Benchmark for Ag2VO(P2O7) (P21/c)

### Volume
| source | value | notes |
|---|---|---|
| r2SCAN+U | 12.56 Å³/atom | calculated |
| experiment | 12.59 Å³/atom | 25 K, diffraction |
| experiment | 12.59 Å³/atom | diffraction |